Crystal & Space group & System & Functional & Remark & Result & experimental value \\
\hline
WMo3VC5 & Amm2 & [001] axis strained uniaxially by +2% & DFT-PBEsol & - & volume 10.1 Å³ per atom & - \\
CoSn2 & I4/mcm & [001] axis strained uniaxially by -1.5% & rVV10 & - & computed band gap 0.00 eV & - \\
Rh5Fe & P4/mmm & - & WC & - & density of states within about 0.4 eV of the Fermi level 1.340 states/eV per atom; largest spin moment on one atom 2.421 μB & - \\
RhPt2Cu4Ni & I4/mmm & -1.5% biaxial strain in the (001) plane, other dimensions held & r2SCAN+SOC & - & density of states within about 0.2 eV of the Fermi level 1.159 states/eV per atom; energy relative to the unstrained cell 8.718 meV/atom; mean in-plane stress, positive in tension -7.462 GPa & - \\
NpBr3 & P63/m & +1.6% (0001) biaxial strain & hybrid DFT (HSE06) & - & magnetic moment 1.00 μB per atom & - \\
Cs2NbVS4 & P-6m2 & - & SevenNet-0 (machine-learned potential) & - & shear modulus (Hill average) 22.45 GPa; Young's modulus (Hill average) 59.36 GPa; elastic constant C11 81.06 GPa; elastic constant C12 41.65 GPa; elastic constant C13 27.54 GPa; elastic constant C33 156.8 GPa & - \\
Pb2GeO4 & I4/mmm & using the Ca2GeO4 cell parameters & hybrid DFT (HSE06) & - & computed smallest direct gap 3.150 eV; median energy of the optical transitions 7.886 eV & - \\
RhPd8 & I4/mmm & +1.5% (001) biaxial strain & DFT-PBEsol & - & density of states within about 0.2 eV of the Fermi level 2.161 states/eV per atom; energy relative to the unstrained cell 3.208 meV/atom; mean in-plane stress, positive in tension 2.406 GPa & - \\
CoPtCu5 & R3m & -1.2% (0001) biaxial strain & EAM (force field) & - & energy relative to the unstrained cell 3.049 meV/atom; mean in-plane stress, positive in tension -3.545 GPa & - \\
Ta2NbIr3Al3 & Amm2 & - & DFT (r2SCAN) & - & volume 15.6 Å³ per atom & - \\
ZnTaVO6 & Cm & - & hybrid DFT (HSE06) & - & computed band gap 3.91 eV & - \\
IrGa4Al & I4/mcm & -1.2% (001) biaxial strain & DFT (LDA) & doubtful: the result may owe much to the strain of another method's geometry & density of states within about 0.4 eV of the Fermi level 0.371 states/eV per atom & - \\
SrAu2Sn2 & P4/nmm & using the SrAu2Zn2 cell parameters & DFT (r2SCAN) & doubtful & density of states within about 0.2 eV of the Fermi level 0.372 states/eV per atom & - \\
VFe6Ir & P4/mmm & - & SevenNet-0 (machine-learned potential) & - & shear modulus (Hill average) 35.15 GPa; Young's modulus (Hill average) 99.39 GPa; elastic constant C11 267.2 GPa; elastic constant C12 139.3 GPa; elastic constant C13 189.1 GPa; elastic constant C33 188.4 GPa & - \\
Y2Ni3SnGe4 & P-4m2 & - & DFT-PBEsol & - & formation energy -0.61 eV per atom & - \\
C6H10INO2 & P-1 & - & HSE06+D3(BJ) & - & volume 10.0 Å³ per atom & volume = 10.57 Å³/atom (293 K, diffraction) \\